Calculated properties

## triclinic AlO4P (P-1)
r2SCAN results
r2SCAN electronic dielectric constant: 2.41
expt.: AlO4P (P3221): electronic permittivity = 2.32 (in the basal plane, optical value quoted from Weber's handbook)